HSEsol gives Mg₃BAsO₃ (space group P6₃/mmc, #194) a calculated band-gap energy of 1.4 eV. HSE03 gives Y₃GaSe₂ (space group Immm, #71) (biaxially strained by +1% in the (001) plane) a calculated band-gap energy of 0.0 eV. DFT-HSE06 gives Ru₂CuAl₃ (space group Cmmm, #65) (P = 5 GPa) a calculated band-gap energy of 0.0 eV. DFT-r2SCAN predicts that Nb3C2 (space group R3m) has a phonon-induced electrical resistivity parallel to the basal plane at 300 K of 27.94 uOhm cm, a ρc (phonon-limited, 300 K) of 44.51 uOhm cm, a total EPC strength λ of 0.607 and an electron mean free path (EMFP) at 300 K of 4.341 nm. DFT-r2SCAN gives Hg₂BC₂ (space group I4/mmm, #139) a DOS within ~0.2 eV of EF of 0.203 states/eV per atom. DFT-HSE06 predicts that SrZnO₂ (space group R-3m, #166) has a calculated direct band gap of 4.464 eV. Experimentally, SrZnO2 (Pnma) has a band gap of 3.95 eV (nanostructure, optical absorption edge). TM predicts that Lu6Al2O (space group Fm-3m) has an E_form of -0.8 eV atom⁻¹. SCAN+rVV10 predicts that ScMoN₃ (space group Ama2, #40) has a cell volume per atom of 13 Å3/atom. DFT-HSE06 predicts that CuPt7Ge2 (space group Cm) has a cell volume per atom of 16 Å3/atom. r2SCAN-L gives Sc₂MoAlGa₂ (space group C2/m, #12) a DOS within ~0.4 eV of EF of 0.683 states/eV per atom and a formation energy referenced to the R-3m phases of Sc₂MoAl₃ and Sc₂MoGa₃ of -5.977 meV atom⁻¹. DFT-PBEsol predicts that ScBiO₃ (space group Cc, #9) has a minimum optical phonon frequency ω_min at the Γ point (imaginary modes negative) of 23.06 cm-1. DFT-HSE06 gives LiTiPdAl (space group F-43m, #216) a calculated direct band gap of 1.617 eV. MACE-MPA-0+D3(BJ) (machine-learned potential) predicts that Zr2SnS2Se4 (space group P3m1) (+2.4% uniaxial strain along [11-20]) (remark: without LO-TO splitting) has a top zone-centre optical mode of 304 cm-1. r2SCAN+D3(BJ) predicts that Ga₂PbBr₆ (space group R3, #146) (biaxially strained by -3% in the (0001) plane) has a cell volume per atom of 32 Å3/atom. DFT (LDA) gives VSe (space group P-6m2, #187) a DOS within ~0.2 eV of EF of 0.844 states/eV per atom and an average band velocity magnitude at EF of 3.137 10⁵ m/s. HISS predicts that Ti₄CN₃ (space group Pmmm, #47) has a cell volume per atom of 9 Å3/atom. DFT-PBEsol gives ordered MgS₀.₅Se₀.₅ (space group R-3m, #166) (P = 2.5 GPa) a minimum optical phonon frequency ω_min at the Γ point (imaginary modes negative) of 147.3 cm-1, an average lattice thermal conductivity at 300 K of 7.643 W m-1 K-1, an in-plane (⊥ c) lattice thermal conductivity at 300 K of 7.503 W m-1 K-1, a c-axis lattice thermal conductivity at 300 K of 7.922 W m-1 K-1 and an average lattice thermal conductivity of the isotopically pure crystal at 300 K of 7.938 W m-1 K-1. rVV10 predicts that Zr₂Sn₃S₄Se₆ (space group P3m1, #156) has a minimum optical phonon frequency ω_min at the Γ point (imaginary modes negative) of 13.22 cm-1. PBEsol+SOC gives alpha-Co (space group P6₃/mmc, #194) (uniaxially strained by -2% along [1-100]) a DOS within ~0.2 eV of EF of 0.871 states/eV per atom, a maximum local spin moment of 1.570 μ_B and a maximum absolute site-resolved orbital moment m_orb of 0.069 μ_B. As measured, unstrained Co (P63/mmc) has an ordered moment of 1.72 μB (for Co, 0 K, neutron diffraction). DFT-HSE06 gives ZnGaSnBi₃ (space group C2, #5) a cell volume per atom of 34 Å3/atom. DFT-PBEsol predicts that Ca₂Pd₃Si (space group R-3m, #166) (biaxially strained by -1% in the (11-20) plane) has a minimum optical phonon frequency ω_min at the Γ point (imaginary modes negative) of 85.22 cm-1. HSEsol gives Hf3VCN2 (space group I4mm) a cell volume per atom of 12 Å3/atom. AM05 predicts that In₂B₃As₂Sb₃ (space group Imm2, #44) has a DOS within ~0.2 eV of EF of 0.197 states/eV per atom. MACE-MPA-0 (machine-learned potential) predicts that SnHf₂SiO₈ (space group P2/m, #10) has a bulk modulus B0 of 198 GPa.